nickel orthosilicate spinel
functional: r²SCAN+U, quasi-harmonic to first order
average linear thermal expansion coefficient at 300 K (r2SCAN+U): 5.8 ppm/K
average linear CTE (300–1000 K, r2SCAN+U): 7.4 ppm/K
average Grüneisen parameter at 300 K (r2SCAN+U): 1.24
r2SCAN+U thermal pressure coefficient at 300 K: 3.80 MPa/K
measured: linear thermal expansion coefficient 9.7 10⁻⁶/K (single crystal, 296 to 973 K, single-crystal X-ray diffraction)

Ga₄SnAs₂Te in I4̄2m
functional: HSE06 hybrid DFT
theoretical smallest valence-to-conduction band separation at the same k-point: 0.57 eV
theoretical band gap with SOC: 0.37 eV